tetragonal K2SnCl6 (P4/mnc): theory against experiment

### Lattice constant c
| source | value | notes |
|---|---|---|
| PBE | 10.52 Å | calculated |
| PBEsol | 10.26 Å | calculated |
| r2SCAN | 10.32 Å | calculated |
| measured | 9.978 Å | diffraction |

### Volume
| source | value | notes |
|---|---|---|
| PET-OMat-S (machine-learned potential) | 30.33 Å³/atom | calculated |
| PBEsol | 27.24 Å³/atom | calculated |
| PET-MAD-S 1.6 (machine-learned potential) | 28.01 Å³/atom | calculated |
| r2SCAN+rVV10 | 26.84 Å³/atom | calculated |
| PET-OMAD-S (machine-learned potential) | 27.54 Å³/atom | calculated |
| PBE | 30.15 Å³/atom | calculated |
| MACE-MPA-0 (machine-learned potential) | 30.36 Å³/atom | calculated |
| r2SCAN | 27.87 Å³/atom | calculated |
| MACE-MPA-0+D3(BJ) (machine-learned potential) | 27.37 Å³/atom | calculated |
| measured | 27.61 Å³/atom | diffraction |

### Lattice constant a
| source | value | notes |
|---|---|---|
| r2SCAN | 6.972 Å | calculated |
| PBEsol | 6.914 Å | calculated |
| PBE | 7.182 Å | calculated |
| measured | 7.058 Å | diffraction |